DFT results

Q: What does r²SCAN give for MnSn2TaO8 (Immm, No. 71)?
A: The D_calc is 7.119 g/cm^3, the mean NN distance is 1.984 angstrom, the lattice constant a is 6.603 angstrom, the unit-cell edge length b is 6.866 angstrom and the c-axis length is 12.37 angstrom.

Q: What does r²SCAN+rVV10 give for Sc2Se2S (R3m) (remark: without LO-TO splitting)?
A: The highest Γ-point phonon frequency is 335 1/cm.

Q: What does DSH give for ZnSnCl6 (R-3, No. 148) (under biaxial strain of +3% in the (0001) plane)?
A: The calculated band gap is 4.0 eV.

Task: estimate the rev-vdW-DF2 result for CoAsO4 (C2/m).
Answer: G_VRH 54.32 GPa, Young's modulus (Voigt–Reuss–Hill average) 132.7 GPa, relative total energy (P2/m phase taken as zero) -1.53 meV atom⁻¹ and ν_VRH 0.222

Q: What does r²SCAN+D3(BJ) give for VTiNbS6 (Cm, No. 8) (uniaxial [010] strain of -1.5%)?
A: The magnetic moment per atom is 0.2 Bohr magnetons per atom.

Task: estimate the r²SCAN result for anti-rutile dititanium nitride (under biaxial strain of -1.2% in the (100) plane).
Answer: electronic DOS in a window of about ±0.2 eV centered on the Fermi energy 0.443 states/eV per atom, strain energy E_s 3.478 meV atom⁻¹ and average in-plane stress (σ_xx + σ_yy)/2 (tensile > 0) -3.805 GPa

Q: What does r²SCAN give for YPb3 (Pm-3m, No. 221) (constrained to the CaPb3 lattice) (remark: doubtful)?
A: The electronic DOS in a window of about ±0.2 eV centered on the Fermi energy is 0.513 states/eV per atom and the average band velocity magnitude at E_F is 6.363 10⁵ m/s.

Task: estimate the PET-OMat-S (machine-learned potential) result for Y4LuP5 (I4/m, No. 87).
Answer: volume 23 Å^3/atom

Task: estimate the r²SCAN+D3(BJ) result for C4H10Br2CuN10 (P-1) (at 8 GPa).
Answer: magnetic moment per atom 0.0 Bohr magnetons per atom

Task: estimate the DFT-LDA result for CuSnGeO5 (C2/c, No. 15) (remark: doubtful: the gap is so narrow that the bands may be crossed or inverted).
Answer: calculated band gap 0.1 eV

Q: What does GGA-PBEsol give for Hf2FeIr3 (Cmmm) (+1.5% uniaxial strain along [001], other dimensions held)?
A: The electronic DOS in a window of about ±0.2 eV centered on the Fermi energy is 0.783 states/eV per atom, the spin polarization near the Fermi level is -36.50 %, the maximum local spin moment is 2.094 μ_B, the strain energy E_s is 3.962 meV atom⁻¹ and the uniaxial tensile stress (negative in compression) is 5.303 GPa.

In experiments on LaPd3 (Pm-3m), a = 4.233 Å (ordered Cu3Au type).
Q: What does GGA-PBEsol give for L12 LaPd3?
A: The D_calc is 10.64 g/cm^3, the mean NN distance is 2.935 angstrom, the lattice constant a is 4.151 angstrom and the mean La-site bond distance (CN = 12) is 2.935 angstrom.

Q: What does GGA-PBEsol give for Ti2Ir4Ni2B (I4/mmm, No. 139)?
A: The E_form is -0.6 eV atom⁻¹.

Task: estimate the r²SCAN result for Fe5Pt4 (I4/mmm, No. 139) (in the ferromagnetic phase).
Answer: electronic DOS in a window of about ±0.4 eV centered on the Fermi energy 0.699 states/eV per atom, spin polarization near the Fermi level -65.75 % and maximum local spin moment 3.251 μ_B

Task: estimate the r²SCAN result for TaNiPd (Pmmn, No. 59).
Answer: volume 14 Å^3/atom

Task: estimate the DFT-LDA result for Li8TiSnO8 (Amm2, No. 38) (remark: doubtful).
Answer: harmonic average of the effective mass of holes over crystal directions 2.281 m0

Q: What does PET-OMat-S (machine-learned potential) give for RbLaV2O6 (Fm-3m, No. 225) (remark: without LO-TO splitting)?
A: The highest Γ-point phonon frequency is 746 1/cm.

Task: estimate the optB88-vdW result for InAl2C (P63/mmc) (at 2 GPa).
Answer: electronic DOS in a window of about ±0.2 eV centered on the Fermi energy 0.135 states/eV per atom

Task: estimate the PBEsol+DMFT result for Cr3Si-type triniobium aluminide.
Answer: maximum dynamically screened moment of a d shell in the paramagnetic state 0.199 μ_B, largest instantaneous d-electron local moment 1.744 μ_B and quasiparticle mass enhancement factor m*/m_b 1.137

Q: What does PET-OMAD-S (machine-learned potential) give for ScSn2N3 (P-3m1)?
A: The incompressibility is 156 GPa.

Task: estimate the HSE result for Ga2RuIr (Fm-3m).
Answer: electronic DOS in a window of about ±0.2 eV centered on the Fermi energy 0.190 states/eV per atom, G_VRH 118.7 GPa, Young's modulus (Voigt–Reuss–Hill average) 306.5 GPa, single-crystal elastic constant C11 415.9 GPa, single-crystal elastic constant C12 158.6 GPa and single-crystal elastic constant C44 112.5 GPa

In experiments on CuGe2P3 (sphalerite, F-43m), the Debye temperature is 710 K (calorimetric, high-temperature limit, approximate, from heat capacity at 180-550 K, heat flow calorimetry).
Q: What does DFT-LDA give for CuGe2P3 (Imm2, No. 44)?
A: The Debye temperature (elastic) is 438.1 K.

Task: estimate the DFT-LDA result for Al2Ge2O7 (C2/c, No. 15).
Answer: CBM effective mass 0.39 m0

Q: What does HLE16 give for C20H18 (C2) (+1.2% biaxial strain in the (001) plane)?
A: The CBM effective mass is 4.35 m0.

Q: What does HSE give for Cu9Se8 (Fm-3m, No. 225) (remark: doubtful: it includes the strain energy of another functional's geometry)?
A: The E_form is -0.1 eV atom⁻¹.

Task: estimate the MACE-MPA-0 (machine-learned potential) result for Ca3ZrTiRuO9 (Amm2, No. 38).
Answer: softest optical mode frequency at q = 0 (negative if unstable) -130.9 1/cm

Measurements on Sc2O3 (Ia-3) find a volume of 11.92 Å³/atom (diffraction).
Q: What does GGA-PBEsol give for scandium oxide (C2/m, No. 12)?
A: The volume is 12 Å^3/atom.

Q: What does PET-MAD-S 1.6 (machine-learned potential) give for Pb3SSe2 (P-3m1) (-0.75% biaxial strain in the (0001) plane)?
A: The softest optical mode frequency at q = 0 (negative if unstable) is 40.45 1/cm.

Q: What does r²SCAN-L give for Hf3Pt2NiGe3 (P3m1, No. 156)?
A: The E_form is -0.9 eV atom⁻¹.

Task: estimate the vdW-DF-cx result for Pb2TeSe (P4mm, No. 99).
Answer: electronic DOS in a window of about ±0.4 eV centered on the Fermi energy 0.306 states/eV per atom

Measurements on Fe3Ge (P63/mmc) find a volume of 12.21 Å³/atom (diffraction).
Q: What does GGA-PBEsol give for Fe3Ge (Fm-3m, No. 225) (spin polarisation off)?
A: The volume is 11 Å^3/atom.

Task: estimate the DFT-LDA result for Al2BAs3 (Imm2, No. 44) (applied [001]–[100] shear of +2.25%).
Answer: strain energy E_s 2.029 meV atom⁻¹ and shear stress τ 1.514 GPa